IrPt5 (C2/m, no. 12), P = 16 GPa by DFT-r2SCAN → longest distance from Pt to its first shell of neighbours 2.773 Å, change in volume -4.781 %
Rb2GeClBr5 (I4mm, no. 107), biaxial ε_∥ = +2.4%, (001) plane by DFT-PBEsol → energy relative to the unstrained cell 1.714 meV/atom, mean in-plane stress, positive in tension 0.367 GPa
Ta4ZnPbC2 (P-6m2, no. 187) by DFT-PBEsol → energy of formation -0.31 eV per atom
RbMg4PAs2 (P4/mmm, no. 123) by DFT-HSE06 (remark: doubtful) → mean electron mass 0.37 electron masses
Cs2BiF6 (Fm-3m, no. 225) by DFT-PBEsol → shear modulus (Hill average) 4.85 GPa, Young's modulus (Hill average) 12.98 GPa, elastic constant C11 19.85 GPa, elastic constant C12 9.99 GPa, elastic constant C44 4.80 GPa, Poisson's ratio (Hill average) 0.337
Ni2Mo3O8 (P63mc, no. 186), uniaxial strain ε = +1% along [0001] by DFT-PBEsol (remark: doubtful: a label or description may not fit the structure that was computed) → density of states within about 0.4 eV of the Fermi level 0.410 states/eV per atom, spin polarisation near the Fermi level -40.03 %, largest spin moment on one atom 1.464 μB, energy relative to the unstrained cell 0.335 meV/atom, uniaxial stress, positive in tension 1.387 GPa [experiment: unstrained Ni2Mo3O8 (hexagonal, polar honeycomb M2Mo3O8 type, P63mc): ordered moment = 1.47 μB (single crystal, for Ni, 2 K, single-crystal neutron diffraction)]
SrSb4 (P21/c) by DFT-r2SCAN (remark: without LO-TO splitting) → top optical phonon 186 cm⁻¹
LuVN2 (P63/mmc, no. 194) by DFT-r2SCAN → volume 10.7 Å³ per atom
CSe2 (Pa-3, no. 205) by DFT-HSE06 → mean electron mass 1.63 electron masses
Cu3TeSe3Br (R3m) by DFT-PBEsol → volume 22.8 Å³ per atom
CO2 (P42/mnm, no. 136) by DFT (LDA) → calculated smallest direct gap 7.117 eV
Sc2FeIn (P4/mmm, no. 123) by PET-OMat-S (machine-learned potential) (remark: without LO-TO splitting) → top optical phonon 301 cm⁻¹
VPd5 (Cmmm, no. 65) by MEAM (force field) (remark: without LO-TO splitting) → top optical phonon 249 cm⁻¹
IrCo3 (Imm2, no. 44), biaxial ε_∥ = +0.8%, (001) plane by DFT-r2SCAN → density of states within about 0.2 eV of the Fermi level 0.844 states/eV per atom, mean Fermi velocity 3.307 10⁵ m/s, spin polarisation near the Fermi level -41.20 %, largest spin moment on one atom 1.881 μB
Ti6Co5Ir (Immm), +2% uniaxial strain along [010], other dimensions held by DFT-HSE06 → density of states within about 0.4 eV of the Fermi level 0.387 states/eV per atom, spin polarisation near the Fermi level 57.60 %, largest spin moment on one atom 1.835 μB, energy relative to the unstrained cell 4.842 meV/atom, uniaxial stress, positive in tension 5.429 GPa
Fe2Pt3Pd2 (C2/m, no. 12), ++− spin pattern by AM05 → largest spin moment on one atom 2.894 μB, energy relative to the parallel start 158.6 meV per Fe atom
MgSc4Al5 (P4/mmm, no. 123) by DFT-HSE06 → calculated band gap 0.00 eV
NiPtAg4Cu10 (Pm, no. 6), uniaxial strain ε = +1.5% along [001] by SevenNet-l3i5 (machine-learned potential) → volume 13.8 Å³ per atom
SrAg4Zn (P-6m2), +2% biaxial strain in the (0001) plane by rMS-RPBEl → energy relative to the unstrained cell 4.763 meV/atom, mean in-plane stress, positive in tension 1.938 GPa
CsAg2TlSe2 (P-3m1) by DFT-r2SCAN → lowest optical phonon at the zone centre (negative if imaginary) 39.60 cm⁻¹
ordered Hf0.75Zr0.25S2 (R-3m, no. 166) by HSE06+D3 → lattice constant a 7.259 Å, lattice constant c 18.42 Å, density 5.234 g/cm³, mean distance to the nearest neighbour 2.535 Å
HfReSe3Te (P3m1, no. 156) by DFT-HSE06 → density of states within about 0.2 eV of the Fermi level 0.237 states/eV per atom, spin polarisation near the Fermi level 21.63 %, largest spin moment on one atom 2.183 μB
Ta2CrSi2C5 (P3m1, no. 156) by PET-OMat-S (machine-learned potential) → energy of formation 0.11 eV per atom
MnPt2Li (Fm-3m) by PBEsol+SOC (remark: not the ground state) → net moment 1.03 μB per atom